According to hybrid DFT (HSE06), hexagonal cadmium(II) telluride has a calculated min. direct gap of 1.401 eV. In experiments on CdTe (P63mc), the band gap is 1.47 eV (film, UV-Vis absorption).
At the DFT (PBEsol) level, ordered In0.5Sc0.5N (P4/mmm) shows a bulk modulus of 194 GPa.
According to HSEsol, stannous oxide (Cmce) has a calculated band gap of 2.06 eV. In the lab, SnO (P4/nmm) shows a band gap of 0.7 eV.
According to DFT (LDA), MgCd2ZnS4 (P3m1) (on the lattice of MgCd2ZnSe4) has a calculated min. direct gap of 1.183 eV.
At the revPBE level, a sheet of ZrSe2 shows an ionization energy of 5.60 eV.
According to hybrid DFT (HSE06), ordered Si0.5Ge0.5 (Cm) has a calculated min. direct gap of 1.155 eV.
At the DFT (PBEsol) level, lanthanum dititanate (Cmc21) shows a calculated band gap of 2.81 eV. Measurements on La2Ti2O7 (monoclinic perovskite, P21) find a band gap of 3.8 eV.
At the r2SCAN+rVV10 level, 1T-platinum ditelluride shows a density of states within about 0.2 eV of the Fermi energy of 0.380 states/eV per atom and an average Fermi velocity of 5.498 10⁵ m/s.
According to PET-MAD-S 1.6+D3(BJ) (machine-learned potential), Ga8Se7S (P3m1) (remark: without LO-TO splitting) has a maximum zone-center phonon frequency (no LO-TO splitting) of 329 cm^-1.
At the PBE+D4 level, Bi-IV (Cmce) shows a density of states within about 0.4 eV of the Fermi energy of 0.527 states/eV per atom.
According to DFT (PBEsol), WGe2SiO8 (Cmm2) has a bulk modulus of 192 GPa.
According to DFT (r2SCAN), Li3Ag3Sn2 (R3m) (uniaxial [1-100] strain of -0.5%) has a c of 22.78 Å, a theoretical density of 6.789 g/cm³, a mean nearest-neighbour (NN) spacing of 2.818 Å, a minimum first-shell distance around Sn of 2.798 Å, a longest Sn–X distance (X = first-shell neighbor) of 3.334 Å and an avg. transverse strain εT of 0.289 %.
At the DFT (PBE) level, LaLuSi2O7 (C2) (+2.25% shear strain between [100] and [010]) shows a calculated band gap of 4.63 eV.
At the DFT (PBEsol) level, W2MoSi6 (C222) (-3% (010) biaxial strain, out-of-plane dimension fixed) shows a mean nearest-neighbour (NN) spacing of 2.484 Å, a minimum first-shell distance around W of 2.502 Å and a longest W–X distance (X = first-shell neighbor) of 2.630 Å.
According to PET-OMat-S (machine-learned potential), face-centered cubic copper has a bulk modulus of 145 GPa. Experiment gives it a bulk modulus of 140 GPa (293 K, soft).
According to GFN1-xTB (tight binding), PbSi4C7 (P-6) has a V/N of 14.6 Å3/atom.